{"compound": "CuHgSI", "space_group": "Pna21", "experiment": "volume = 26.11 Å³/atom (diffraction)", "method": "DFT-HSE06", "mean atomic volume [Å^3/atom]": 27.1}
{"compound": "KZnP", "space_group": "P63/mmc", "experiment": "volume = 24.48 Å³/atom (diffraction)", "method": "r2SCAN+rVV10", "mean atomic volume [Å^3/atom]": 23.7}
{"compound": "Li8AlN", "space_group": "P3m1", "method": "DFT-r2SCAN", "mean atomic volume [Å^3/atom]": 17.7}
{"compound": "In3SbTe2", "space_group": "P-3m1", "method": "r2SCAN+rVV10", "mean atomic volume [Å^3/atom]": 28.8}
{"compound": "HfSb2", "space_group": "P4/nmm", "experiment": "HfSb2 (Pnnm): volume = 24.00 Å³/atom (diffraction)", "method": "DFT-r2SCAN", "mean atomic volume [Å^3/atom]": 24.2}
{"compound": "La3MgGa3Si2O14", "space_group": "P321", "method": "DFT-PBEsol", "mean atomic volume [Å^3/atom]": 12.7}
{"compound": "ZnIn2I4", "space_group": "P21", "method": "DFT-r2SCAN", "mean atomic volume [Å^3/atom]": 40.5}
{"compound": "LiCaP", "space_group": "Pnma", "method": "r2SCAN+rVV10", "mean atomic volume [Å^3/atom]": 18.8}
{"compound": "Ti2B2H", "space_group": "R-3m", "system": "no spin", "method": "DFT-r2SCAN", "mean atomic volume [Å^3/atom]": 8.9}
{"compound": "Au2Hg", "space_group": "Cmcm", "method": "DFT-r2SCAN", "mean atomic volume [Å^3/atom]": 18.8}
{"compound": "LiBiSe2", "space_group": "Fdd2", "method": "r2SCAN+D4", "mean atomic volume [Å^3/atom]": 24.2}
{"compound": "SrYS2", "space_group": "P63/mmc", "method": "DFT-r2SCAN", "mean atomic volume [Å^3/atom]": 24.0}
{"compound": "HfCu2P2", "space_group": "P-3m1", "method": "DFT-r2SCAN", "mean atomic volume [Å^3/atom]": 15.2}
{"compound": "Ba2MgCl6", "space_group": "I4/mmm", "method": "r2SCAN+rVV10", "mean atomic volume [Å^3/atom]": 25.9}
{"compound": "LiReIr4Zn2", "space_group": "P-6m2", "method": "DFT-PBE", "mean atomic volume [Å^3/atom]": 14.2}
{"compound": "NaN3", "space_group": "R-3m", "method": "r2SCAN+rVV10", "mean atomic volume [Å^3/atom]": 14.0}